Ag7Zr6F31 (R-3): theory against experiment

Lattice constant a
- calculated, HSE06: 14.03 Å
- expt.: 14.009 Å (diffraction)

Volume
- calculated, HSE06: 12.8 Å³/atom
- calculated, PET-OMat-S (machine-learned potential): 13.08 Å³/atom
- calculated, PBE0: 12.77 Å³/atom
- calculated, PBEsol: 12.37 Å³/atom
- calculated, r2SCAN: 12.47 Å³/atom
- expt.: 12.61 Å³/atom (diffraction)

Lattice constant c
- calculated, HSE06: 9.907 Å
- expt.: 9.79 Å (diffraction)